{"formula": "GaS", "case": "sheet, +6% uniaxial strain in its plane, at right angles to a shortest lattice vector, other dimensions held", "xc": "PBE0@PBE", "ionization energy [eV]": 6.99}
{"formula": "bulk Janus 3R-MoSSe", "case": "-2% uniaxial strain along [11-20]", "xc": "PBE+D3(BJ)", "remark": "without LO-TO splitting", "highest zone-center phonon frequency [cm-1]": 440, "experimental value": "MoSSe (P3m1): highest zone-centre phonon = 442 cm⁻¹ (film, 1 layer, 10 K, Raman)"}